First-principles data

Compound & Space group & System & Theory & Remark & Result & expt. \\
\hline
ordered InAs0.5Sb0.5 & P-4m2 & - & PET-OMat-S (machine-learned potential) & - & lowest q = 0 optical phonon frequency ν_opt (minus sign if imaginary) 43.35 1/cm & - \\
ordered Mg0.5Cd0.5Cu2SiSe4 & Pm & (001) biaxial strain, ε = +2% & PBE & - & electron effective mass m* 0.10 m0 & - \\
CoF7K2Mn & Imma & - & PBE+U & - & net magnetization 0.09 μ_B/atom & - \\
MoS4Zr & P2/m & at p = 2 GPa & rev-vdW-DF2 & - & longest Mo bond length in the first coordination shell 2.443 Å; volumetric strain -4.051 % & - \\
ordered Si1.5Ge0.5C & Imm2 & - & PBEsol & - & lattice parameter a 3.124 Å; unit-cell parameter b 10.25 Å; lattice parameter c 4.842 Å; crystallographic density Dx 3.876 g/cm3; mean nearest-neighbour distance 1.983 Å; distance from germanium to the closest atom in its first coordination shell 2.349 Å & - \\
TaNbN2 & P-3m1 & +2.25% shear strain between [1-100] and [0001] & PBEsol & - & mean nearest-neighbour distance 2.172 Å; distance from tantalum to the closest atom in its first coordination shell 2.175 Å; longest Ta bond length in the first coordination shell 2.211 Å & - \\
Fe6NiPd & P4/mmm & -4.5% biaxial strain parallel to (001), zero out-of-plane strain & PBEsol & doubtful & net magnetization 1.95 μ_B/atom & - \\
HfTiVN3 & P3m1 & -0.8% biaxial strain in the (10-10) plane & PBEsol & - & electronic density of states near the Fermi level (within about 0.2 eV) 0.475 states/eV per atom; strain energy 2.343 meV atom⁻¹; average in-plane normal stress (+ tensile, − compressive) -4.644 GPa & - \\
Co2Ge2Y & I4/mmm & - & PBEsol & - & lattice parameter a 3.902 Å; lattice parameter c 10.02 Å; crystallographic density Dx 7.667 g/cm3; mean nearest-neighbour distance 2.451 Å & a = 3.97, c = 10.06 Å (ThCr2Si2-type tetragonal, 300 K, powder x-ray diffraction) \\
Si3P4 & P63/m & at 0.5 GPa & PBE+D3 & - & V/N 21.5 A^3/atom & - \\
ordered Ge0.5Sn0.5Se2 & - & atomically thin sheet & PBEsol & - & electron affinity χ 5.52 eV & - \\
AsCNaTi2 & P4mm & - & MACE-MPA-0 (machine-learned potential) & - & incompressibility 59 GPa & - \\
BaCeNCl3 & Ima2 & +2.4% biaxial strain in the (001) plane & PBE & - & calculated energy band gap 1.48 eV & - \\
Cu4P4Sn & P-43m & - & PET-MAD-S 1.6 (machine-learned potential) & without LO-TO splitting & highest phonon wavenumber at q = 0 (without LO–TO splitting) 397 1/cm & - \\
GaS & P63/mmc & started as NiAs type & PBE+D3(BJ) & - & crystallographic density Dx 4.737 g/cm3; mean nearest-neighbour distance 2.619 Å; lattice parameter a 3.573 Å; lattice parameter c 6.455 Å; smallest separation between any gallium atom and another atom 2.619 Å & GaS (hexagonal (lamellar), P63/mmc): density = 3.86 g/cm³ \\
MoCoNiSi3 & R3m & +0.8% biaxial strain in the (0001) plane & PBEsol & - & V/N 13.5 A^3/atom & - \\
IrNbO8Ru2 & Cmm2 & +1% [001] uniaxial strain & LDA & - & longest Ru bond length in the first coordination shell 2.040 Å; average transverse strain -0.408 % & - \\
monoclinic InSe & C2/m & +0.75% uniaxial strain along [010] & PET-OMAD-S+D3(BJ) (machine-learned potential) & - & strain energy 0.268 meV atom⁻¹; uniaxial tensile stress (negative in compression) 0.465 GPa & - \\
ClRb & Pm-3m & - & HSE06@PBE & - & calculated energy band gap 6.44 eV & ClRb (Fm-3m): band gap = 8.3 eV \\
N2SiZn & R3m & - & LDA & without LO-TO splitting & highest phonon wavenumber at q = 0 (without LO–TO splitting) 1019 1/cm & - \\
CsCl-type CuZr & - & (111) biaxial strain, ε = +3% & PET-OMat-S (machine-learned potential) & without LO-TO splitting & highest phonon wavenumber at q = 0 (without LO–TO splitting) 171 1/cm & - \\
C7Nb3Ta2V2 & R3m & -1% [0001] uniaxial strain & PET-OMat-S (machine-learned potential) & - & V/N 10.7 A^3/atom & - \\
MnTe2Zn & R3m & - & LDA & not the ground state & V/N 28.5 A^3/atom & - \\
CCrN2Ta2 & P-6m2 & lattice fixed to that of Ta2WCN2 & optB88-vdW & doubtful & electronic density of states near the Fermi level (within about 0.2 eV) 0.496 states/eV per atom & - \\
Ag2Al2CuIr & P-4m2 & at p = 4 GPa & PBEsol & - & V/N 16.9 A^3/atom & - \\
ordered TlGaS0.5Se1.5 & P3m1 & at p = 0.5 GPa & HSE06 & doubtful: the step to a band edge, which was taken from another method's bands, may not hold here & calculated minimum direct energy gap 0.470 eV & - \\
O2SeV2 & I4/mmm & - & MACE-MPA-0 (machine-learned potential) & - & V/N 13.3 A^3/atom & - \\
O7Si2Y2 & P21/m & +1% [100] uniaxial strain & PBEsol & - & lattice parameter a 5.083 Å; unit-cell parameter b 8.004 Å; lattice parameter c 7.321 Å; crystallographic density Dx 4.083 g/cm3; mean nearest-neighbour distance 1.730 Å; distance from oxygen to the closest atom in its first coordination shell 1.615 Å & O7Si2Y2 (P21/m): a = 5.036, b = 8.065, c = 7.327 Å (single crystal, single-crystal X-ray diffraction, on the paper's own axes); unstrained O7Si2Y2 (phase not stated): density = 4.06 g/cm³ \\
w-BN & P63mc & - & rSCAN & - & calculated energy band gap 5.74 eV & BN (phase not stated): band gap = 6.4 eV (300 K, indirect) \\
As2EuNi2 & I4/mmm & - & SCAN & - & V/N 16.4 A^3/atom & - \\
Mn2O4Y & R-3m & - & PBE+U & - & net magnetization 1.29 μ_B/atom & - \\
Ge2Sc2Se2Te3 & Cm & - & PBEsol & - & V/N 25.9 A^3/atom & - \\